Simulation summary

Crystal & Symmetry & Case & Functional & Remark & Atomic volume [Å³ per atom] & experiment \\
\hline
zircon-type holmium vanadate & - & - & PBE+U & - & 13.5 & volume = 12.98 Å³/atom (diffraction) \\
Er$_2$CdS$_4$ spinel & - & - & vdW-DF3-opt2 & - & 24.5 & volume = 24.42 Å³/atom (diffraction) \\
manganese(II) metasilicate clinopyroxene & - & - & B3LYP & - & 12.2 & volume = 11.39 Å³/atom (diffraction) \\
Pd3P2S8 & P-3m1 & - & r2SCANh & - & 24.2 & volume = 22.54 Å³/atom (diffraction) \\
rock-salt rubidium fluoride & - & r2SCAN-optimized structure & AFQMC & in a supercell of 8 atoms, carried to the infinite crystal by the RPA & 22.1 & volume = 22.43 Å³/atom (diffraction) \\
Tl3PS4 & Pnma & - & SCAN & - & 27.3 & volume = 26.53 Å³/atom (diffraction) \\
intermetallic GdPt & Pnma & - & MACE-MPA-0 (a learned potential that was trained on PBE), at its own relaxed structure and not DFT's & - & 22.9 & volume = 22.25 Å³/atom (diffraction) \\
K$_4$Ge(P$_2$S$_6$)$_2$ & C2/c & - & r2SCAN+D4 & - & 25.7 & volume = 25.91 Å³/atom (293 K, diffraction) \\
Hg3AsS4Br & P63mc & - & DFT-LDA & - & 23.4 & - \\
InBr (indium monobromide) & Cmcm & - & vdW-DF-cx & - & 30.8 & volume = 32.67 Å³/atom (diffraction) \\
TeI$_4$ (tellurium(IV) iodide) & I4$_1$/amd & - & PBE+D3 & - & 41.1 & - \\
D019 Mn$_3$Ge & - & - & HSEsol & - & 15.5 & - \\
rock-salt TiC & Fm-3m & - & PBE+D3 & - & 9.9 & volume = 10.13 Å³/atom (diffraction) \\
Re3B & Cmcm & - & revPBE+D3 & - & 12.2 & volume = 12.21 Å³/atom (diffraction) \\
orthorhombic lanthanum iron oxide & Pnma & - & r2SCANh & - & 12.1 & volume = 12.10 Å³/atom (50 K, diffraction) \\
AlVTe$_2$O$_8$ & P2$_1$/c & - & r2SCAN+D3 & - & 12.7 & volume = 13.05 Å³/atom (298 K, diffraction) \\
hexagonal yttrium monoaluminate & - & - & optB86b-vdW & - & 11.8 & volume = 12.34 Å³/atom (diffraction) \\
Cs & Im-3m & - & optB86b-vdW & - & 105.0 & volume = 111.66 Å³/atom (78 K, diffraction) \\
NaCl-type ytterbium(III) phosphide & - & - & DFT-LDA & - & 20.2 & volume = 21.39 Å³/atom (diffraction) \\
CoP$_2$ (cobalt diphosphide) & P2$_1$/c & - & GGA-PBE & - & 13.1 & - \\
L12 LuPt3 & Pm-3m & - & r2SCANh & - & 16.5 & volume = 16.33 Å³/atom (diffraction) \\
barium gadolinium indium telluride Ba$_2$GdInTe$_5$ & Cmc2$_1$ & - & HSEsol & - & 35.5 & volume = 35.32 Å³/atom (153 K, diffraction) \\
C15 HfMo$_2$ & - & - & MS2 & - & 17.6 & volume = 17.97 Å³/atom (diffraction) \\
CsGdHgSe3 & Cmcm & - & optB88-vdW & - & 31.8 & volume = 31.44 Å³/atom (153 K, diffraction) \\